Simulation summary

## GeSiO4 (Cmmm)
PBE0@PBE results
calculated band gap: 5.80 eV

## Sb$_2$Se$_2$Te (R3m)
MS2 results
calculated band gap: 0.35 eV

## SiC (Ama2)
DFT (PBEsol) results
calculated band gap: 0.00 eV
measured: SiC (hexagonal, c = 1.5117 nm, P63mc): band gap 2.86 eV (300 K)

## Ca2ZrTiO6 (P4/mmm)
hybrid DFT (HSE06) results
calculated band gap: 3.90 eV

## TaSi$_3$C$_4$ (P3m1), uniaxial [0001] strain of +1.6%, laterally clamped
GFN1-xTB (tight binding) results
calculated band gap: 0.00 eV

## ZrSiO$_4$ (P$\bar{4}$m2)
AM05 results
calculated band gap: 2.18 eV
measured: ZrSiO4 (phase not stated): band gap 6.5 eV (approximate)

## manganese platinum telluride (MnPtTe$_2$) (Imm2), +3.6% (001) biaxial strain, out-of-plane dimension fixed
DFT (PBE) results
calculated band gap: 0.00 eV

## NbMo$_3$S$_4$Se$_4$ (P3m1), +4.5% isotropic strain within the (0001) plane
r2SCAN+rVV10 results
calculated band gap: 0.00 eV

## Sb$_2$S$_3$ (R$\bar{3}$m)
hybrid DFT (HSE06) results
calculated band gap: 0.57 eV
measured: Sb2S3 (orthorhombic, Pnma): band gap 1.7 eV (300 K)

## ordered W$_{0.5}$Mo$_{0.5}$S$_2$ (P$\bar{6}$m2), +3% isotropic strain within the (0001) plane
GW (G₀W₀@LDA) results
calculated band gap: 0.94 eV
measured: unstrained W0.5Mo0.5S2 (alloy, P63/mmc): band gap 1.4 eV (photoluminescence at ambient conditions)

## Cd$_3$B$_2$Sn$_3$C$_2$ (P$\bar{6}$m2)
DFT-LDA results
calculated band gap: 0.00 eV

## AuAlSe2 (Pmn21)
DFT-LDA results
calculated band gap: 0.32 eV

## rock-salt CsBr (Fm-3m)
HSE06@PBE results
calculated band gap: 5.56 eV
measured: CsBr (Pm-3m): band gap 7.3 eV

## GaInO3 (R3c), +1.5% biaxial strain in the (0001) plane
WC results
calculated band gap: 1.25 eV
measured: unstrained GaInO3 (β-Ga2O3 type, C2/m): band gap 3.3 eV (approximate)

## InAl2N3 (Cmc21), +1% biaxial strain in the (001) plane
DFT (PBE) results
calculated band gap: 2.03 eV

## ordered Al$_{0.5}$In$_{1.5}$O$_3$ (R3), -1.6% isotropic strain within the (0001) plane
HSE03 results
calculated band gap: 3.05 eV